Simulation summary

- Ag2CdSiTe4 in I-4, (211) surface: r2SCAN+rVV10 surface energy 0.47 J/m2
- CuPt-ordered Ga<sub>0.5</sub>Al<sub>0.5</sub>As: AMSET without the carriers' screening of phonons (r2SCAN's bands fitted to HSE06's, with spin-orbit coupling) mobility of holes at 600 K by AMSET 84 cm²/(V s), peak power factor with holes at 600 K by AMSET 31.0 μW/(cm K²), Seebeck coefficient with 10¹⁹ holes per cm³ at 600 K by AMSET 378 μV/K, peak figure of merit with holes at 600 K for an assumed lattice 0.97, mobility of holes at 600 K by AMSET along the second-best axis 90 cm²/(V s), rate at which polar phonons scatter holes in the pure crystal at 600 K 35.7 per ps
- (103) tetragonal Mg<sub>2</sub>CdZnO<sub>4</sub> surface in I-42m: DFT (r2SCAN) surface energy 1.51 J/m2
- Mg2Ga2S5 in P-3m1: DD-r2SCANH with spin-orbit coupling calculated band gap 2.99 eV
- O3-NaCrO2 in R-3m: DFT (r2SCAN) density 4.39 g/cm³, energy above competing phases -150 meV/atom, cohesive energy 4.85 eV/atom
- orthorhombic BaHgS<sub>2</sub> in Pmc2<sub>1</sub>: DFT (r2SCAN) volume 28.4 Å³/atom; vs measured: volume = 27.86 Å³/atom (296 K, diffraction)
- monoclinic wolframite-type CuWO<sub>4</sub>: r2SCAN+U net magnetic moment 0.00 μB/atom
- rhombohedral NiGeO<sub>3</sub> in R-3: Boltzmann equation in the hybrid HSE06 (remark: without scattering by spins) ratio of the best direction's lattice thermal conductivity to the worst's at 300 K by the Boltzmann equation in HSE06 1.13, lattice thermal conductivity in its worst direction at 300 K by the Boltzmann equation in HSE06 15.58 W/(m K), mean lattice thermal conductivity in HSE06 at 300 K 16.94 W/(m K)
- Ti3IrO in Cmcm, (150) surface: DFT (r2SCAN) surface energy 2.09 J/m2
- calcite-type GaBO<sub>3</sub>: perturbation theory (r2SCAN) electronic permittivity, as AMSET was given it 3.5
- monoclinic SrTi(PO<sub>4</sub>)<sub>2</sub> in C2/c: hybrid DFT (HSE06) net magnetic moment 0.00 μB/atom
- orthorhombic ZrTiC in Imma, wavelength: 633, thickness: 10: DFT (PBEsol) yellowness b* 9, chroma C* 11, share of sunlight that a flat surface absorbs 47 %, transmittance of daylight through a film 10 nm thick 39 %, width of the hyperbolic range of photon energy 0.00 eV, contrast of the reflectance between polarisations at 633 nm 6 points
- rhombohedral NiTeO<sub>3</sub> in R-3: r2SCAN+U calculated band gap 3.10 eV
- trigonal Pt<sub>2</sub>In<sub>3</sub> in P-3m1: DFT (r2SCAN) volume 20.1 Å³/atom
- ZrSi2O6 in C2/c: r2SCANh electronic permittivity 2.86, lowest optical vibration at Γ 79 cm⁻¹, highest vibration at Γ, with the longitudinal shift 1226 cm⁻¹
- orthorhombic GeH<sub>3</sub>Cl in Cmc2<sub>1</sub>: rev-vdW-DF2 net magnetic moment 0.00 μB/atom
- (10-2) triclinic HgIn<sub>6</sub>Te<sub>4</sub> surface in P-1: r2SCAN+rVV10 surface energy 0.43 J/m2
- hexagonal SrAs in P-62m: r2SCAN+rVV10 volume 30.5 Å³/atom
- tetragonal Al<sub>2</sub>SbSe<sub>4</sub> in P4/nnc: HSE06+D3 net magnetic moment 0.00 μB/atom
- tetragonal Sc<sub>5</sub>Bi<sub>4</sub>Se in I4/mmm: DFT (r2SCAN) net magnetic moment 0.00 μB/atom
- monoclinic HfTi<sub>5</sub>C<sub>3</sub> in C2/m: DFT (r2SCAN) width of the hyperbolic range of photon energy 0.00 eV, chroma C* 2, lightness L* 71, redness a* -2, yellowness b* -1, least plasma energy over polarisations 3.00 eV
- orthorhombic Ca<sub>3</sub>IrSi<sub>3</sub> in Imm2: DFT (r2SCAN) bulk modulus 64 GPa
- roquesite (CuInS<sub>2</sub>), temperature: 300: r2SCAN+rVV10 lattice thermal conductivity along c at 300 K by the Boltzmann equation in r2SCAN 10.58 W/(m K); vs measured: thermal conductivity = 0.037 W/(cm K) (chalcopyrite)
- Ag2BiO3 in Pnn2: DD-r2SCANH with spin-orbit coupling calculated band gap 1.56 eV; vs measured: band gap = 1.25 eV (orthorhombic Pnn2, ceramic, spectroscopic ellipsometry)
- rhombohedral ZnIn<sub>4</sub>P<sub>4</sub>S in R3m: Boltzmann equation in the hybrid HSE06 share of the lattice thermal conductivity that is tunnelling between modes at 300 K by the Boltzmann equation in HSE06 0.93 %, ratio of the best direction's lattice thermal conductivity to the worst's at 300 K by the Boltzmann equation in HSE06 1.05, lattice thermal conductivity in its worst direction at 300 K by the Boltzmann equation in HSE06 10.65 W/(m K), mean width of the phonons, as a share of their frequency, at 300 K by the Boltzmann equation in HSE06 1.52 %, mean lattice thermal conductivity at 300 K by the Boltzmann equation in HSE06 10.84 W/(m K), mean lattice thermal conductivity in HSE06 at 300 K in grains of 20 nm 2.28 W/(m K)
- o-Zr<sub>3</sub>N<sub>4</sub>: r2SCAN with independent particles and HSE06's gap spread of the onset of absorption between polarisations 0.23 eV, electronic permittivity by independent particles 8.81, limiting solar efficiency of a film 500 nm thick 17.5 %, absorption coefficient at 589 nm 0.37 per μm
- hexagonal Zr<sub>3</sub>Co<sub>2</sub>In<sub>3</sub> in P-62m: DFT (r2SCAN) bulk modulus 114 GPa
- (201) tetragonal Zr<sub>2</sub>WSi<sub>2</sub> surface in P4/mbm: DFT (r2SCAN) work function 4.31 eV
- orthorhombic ScTaC in Pmmn: Eliashberg theory (on r2SCAN's linear response, with PBEsol's spin-orbit correction) Sommerfeld coefficient γ in r2SCAN, with any correction for spin-orbit coupling 2.66 mJ/(mol K²), superconducting temperature by anisotropic Eliashberg theory in r2SCAN, with any correction for spin-orbit coupling 0.0 K, electron-phonon coupling λ 0.25, superconducting temperature by isotropic Eliashberg theory 0.0 K, product of λ and the phonons' mean square energy in r2SCAN, with any correction for spin-orbit coupling 418 meV², logarithmic mean energy of the phonons that couple in r2SCAN, with any correction for spin-orbit coupling 26.0 meV
- monoclinic Ca<sub>2</sub>TaMoO<sub>6</sub> in P2<sub>1</sub>/m, start: r²SCAN: spin-polarised G₀W₀@r2SCAN margin from the conduction edge up to the lowest empty d level by G0W0 from r2SCAN 0.00 eV
- orthorhombic Zr<sub>4</sub>GaC<sub>2</sub> in Cmcm: DFT (r2SCAN) density 6.60 g/cm³, energy above competing phases 30 meV/atom, cohesive energy 6.66 eV/atom, states at Fermi level 0.47 per eV per atom
- orthorhombic Co<sub>2</sub>CuGe<sub>2</sub> in Pnma: DFT (r2SCAN) formation energy 0.04 eV/atom